[DFT (PBEsol)] AgCaAlTe3 (P1, #1): mean atomic volume = 30.4 Å³/atom
[r2SCAN meta-GGA] ordered In0.2Ga0.8P0.2As0.8 (Cm, #8): mean atomic volume = 23.3 Å³/atom
[AM05] In4NAs3 (P3m1, #156), at a pressure of 6 GPa: mean atomic volume = 23.0 Å³/atom
[rVV10] NaGaP2Se3S3 (P1, #1): mean atomic volume = 23.5 Å³/atom
[PET-MAD-S 1.6 (machine-learned potential)] K4SeSO6 (P3m1, #156), (0001) biaxial strain, ε = -3%: mean atomic volume = 17.8 Å³/atom
[r2SCAN meta-GGA] AlVO4 (F-43m, #216): mean atomic volume = 20.9 Å³/atom
[BLYP] ordered In0.4Al0.6Sb0.8As0.2 (R3m, #160): mean atomic volume = 33.4 Å³/atom
[HSE06 hybrid DFT] alpha′-Ag3In (Pm-3m): mean atomic volume = 18.7 Å³/atom [lab value: volume 17.79 Å³/atom (diffraction)]
[MACE-MPA-0 (machine-learned potential)] RuRh (Pmma): mean atomic volume = 13.9 Å³/atom
[DFT-LDA] beta-TeO3: mean atomic volume = 11.1 Å³/atom [lab value: volume 11.35 Å³/atom (diffraction)]
[DFT-LDA] Al4NP2Bi (P-4m2): mean atomic volume = 18.9 Å³/atom
[r2SCAN meta-GGA] BeZn2S2Te (P3m1, #156): mean atomic volume = 20.7 Å³/atom
[r2SCAN meta-GGA] LaPt3Cu2 (P6/mmm, #191): mean atomic volume = 17.3 Å³/atom
[PET-OMAD-S (machine-learned potential)] HgCd2Sn2Te5 (Imm2): mean atomic volume = 28.4 Å³/atom
[r2SCAN meta-GGA] CsIO3 (Pmn21, #31): mean atomic volume = 20.6 Å³/atom [lab value: CsIO3 (R3m): volume 20.37 Å³/atom (296 K, diffraction)]
[PET-MAD-S 1.6 (machine-learned potential)] CGeSi8 (R3m, #160): mean atomic volume = 18.4 Å³/atom
[DFT (PBEsol)] In3B2As5 (R3m, #160): mean atomic volume = 22.0 Å³/atom
[r2SCAN+D3(BJ)-ATM] ordered Mg0.5Zn0.5SnAs2 (I-4, #82): mean atomic volume = 26.1 Å³/atom
[DFT (PBEsol)] ordered Cu3Al0.5Ga0.5 (P-6m2, #187): mean atomic volume = 12.0 Å³/atom
[DFT-LDA] TaNi (Cmcm, #63): mean atomic volume = 13.8 Å³/atom
[r2SCAN meta-GGA] SrO2 (Immm, #71), +1% strain applied along the [100] axis: mean atomic volume = 15.3 Å³/atom [lab value: unstrained SrO2 (I4/mmm): volume 13.76 Å³/atom (diffraction)]
[r2SCAN+SOC] HfZr2MoN4 (P-6m2): mean atomic volume = 11.4 Å³/atom
[MS2] PtAg2Cu (Cmmm, #65): mean atomic volume = 15.0 Å³/atom
[r2SCAN+D3(BJ)] chalcopyrite CuAlTe2: mean atomic volume = 26.9 Å³/atom